Simulation summary

formula & space group & functional & remark & top optical phonon [cm-1] & measured \\
\hline
cubic perovskite BaTiO$_{3}$ & - & PET-OMAD-S (machine-learned potential) & without LO-TO splitting & 454 & BaTiO3 (P4mm): highest zone-centre phonon 515 cm⁻¹ (single crystal, Raman) \\
NaLiCo$_{2}$O$_{4}$ & No. 25 & PET-OMAD-S (machine-learned potential) & without LO-TO splitting & 639 & - \\
TaNb$_{2}$P$_{3}$ & No. 38 & PET-OMat-S (machine-learned potential) & without LO-TO splitting & 380 & - \\
rock-salt TlBr & - & PET-OMAD-S (machine-learned potential) & without LO-TO splitting & 60 & TlBr (Pm-3m): zone-centre TO phonon 43 cm⁻¹ (infrared reflectivity oscillator fit) \\
H4NF & P63mc & PBE & without LO-TO splitting & 3084 & highest zone-centre phonon 2876 cm⁻¹ (powder, Raman spectroscopy) \\
Fe3Au & Pm-3m & WC & without LO-TO splitting & 278 & - \\
Al$_{2}$NP & No. 156 & PBE & without LO-TO splitting & 632 & - \\
Sn$_{2}$Pb$_{2}$Se$_{3}$Te & No. 123 & PET-OMAD-S (machine-learned potential) & without LO-TO splitting & 112 & - \\